At the HSE06+D3 level, Nb2Sr2O7 (Cmc21) shows a lattice parameter a of 3.929 Å, a lattice parameter b of 26.500 Å and a length of lattice vector c of 5.663 Å. Measurements on Nb2Sr2O7 (Cmc21) find a = 3.933, b = 26.726, c = 5.683 Å (diffraction, on the paper's own axes).
According to PBE, L21 GaTiNi2 has a V/N of 12.8 A^3/atom. Experiment gives GaTiNi2 (Fm-3m) a volume of 12.71 Å³/atom (diffraction).
According to B3LYP, Reuss's bound, as under hydrostatic pressure, MnSiO3 clinopyroxene has a bulk modulus K of 60 GPa. In the lab, it shows a bulk modulus of 102 GPa (clinopyroxene P21/c).
At the HSE06, corrected for spin-orbit coupling level, ThOSe (P4/nmm) shows a computed smallest direct band-gap energy Eg,dir of 1.29 eV. As measured, it has a band gap of 1.65 eV (single crystal, single-crystal optical absorption).